Simulation summary

## Zr6Al3CN2 (C2/m)
r²SCAN results
energy of formation: -1.0 eV per atom

## SnSi2 (Imma), at 2 GPa
revTPSS results
density of states within about 0.2 eV of the Fermi level: 0.126 states/eV per atom

## Pt2B (Pnnm)
r2SCAN+SOC results
energy of formation: -0.2 eV per atom

## Zr3AlCN (P-3m1)
r²SCAN results
density: 5.848 g/cm³
mean distance to the nearest neighbour: 2.400 Å
lattice constant a: 3.292 Å
lattice constant c: 19.77 Å
mean distance from the Zr site to its first shell of neighbours: 2.303 Å

## AgSn2Te3 (Immm), +3% uniaxial strain along [010], other dimensions held
r²SCAN results
lowest optical phonon at the zone centre (negative if imaginary): -39.82 cm⁻¹

## alpha-Al4SiC4, +2.25% uniaxial strain along [11-20]
HSE06 results
calculated band gap: 1.7 eV
observed: unstrained Al4SiC4 (hexagonal, P63mc): band gap 2.4 eV (single crystal, UV-Vis-NIR transmittance)

## NbTaAl10 (P312)
revTPSS results
energy of formation: -0.2 eV per atom

## Nb5Al (Cmmm)
r2SCAN+D3(BJ)-ATM results
volume: 17 Å³ per atom

## RbNCO (R3m)
r²SCAN results
volume: 23 Å³ per atom

## Ta2CuAl3 (R-3m)
GGA-PBEsol results
bulk modulus: 173 GPa

## SrCa3Li2 (P4mm)
r²SCAN results
resistivity at 300 K: 12 μΩ cm

## InVO4 (Cmcm), +1.5% biaxial strain in the (100) plane, other dimensions held
r²SCAN results
calculated smallest direct gap: 3.586 eV